trigonal CdMnTe₂(112̄0) slab [P3̄m1, #164], 8.3 Å film; PET-OMat-S (machine-learned potential); surface energy σ 0.06 J m-2
zinc-blende TiC(110) slab [F4̄3m, #216], 5.0 Å film; PBE; surface energy σ 2.02 J m-2 [experimental value: TiC (Fm-3m): mean surface energy 1.19 J/m² (face)]
MgZnTe2 [R3m], (11-20) surface, 4.4 Å film; HSE06@PBE; IP 6.18 eV
orthorhombic MgCuP [Pnma, #62], neutral Mg vacancy (V_Mg), 24-atom cell, from the pure elements; optB88-vdW (remark: doubtful: it includes the strain energy of another functional's geometry); energy of formation 1.72 eV
ZrGeO4 [Cmmm]; r²SCAN (remark: without LO-TO splitting); top zone-centre optical mode 805 cm-1 [experimental value: ZrGeO4 (I41/a): highest zone-centre phonon 802 cm⁻¹ (powder, Raman spectroscopy)]
Ge2InSbTe5 [P3m1]; SCAN; DOS within ~0.4 eV of EF 0.296 states/eV per atom
rhombohedral AlNbN₂(112̄0) slab [R3̄m, #166], 5.8 Å film; r²SCAN; surface energy σ 2.92 J m-2
trigonal Fe₃Co₂Ni(112̄0) slab [P3̄m1, #164], 6.0 Å film; r2SCAN+rVV10; DOS within ~0.2 eV of EF 0.502 states/eV per atom; spin polarisation in the vicinity of the Fermi level -53.82 %; highest spin moment of any atom 3.208 Bohr magnetons
2H-WSe₂, neutral Se on the W site (Se_W), under +1% of biaxial strain in the (0001) plane, 24-atom cell, Se-rich; MACE-MPA-0+D3(BJ) (machine-learned potential); energy of formation 1.61 eV
InGaSe2 [P-3m1]; PBE+D3(BJ); B0 29 GPa
orthorhombic Cs₂Pb₂Cl₃IBr₂ [Pmm2, #25]; rev-vdW-DF2; calculated bandgap energy 1.62 eV
TiTaRuCo [P4mm], (110) surface, 6.4 Å film; PBEsol; total magnetic moment per atom 0.07 μB/atom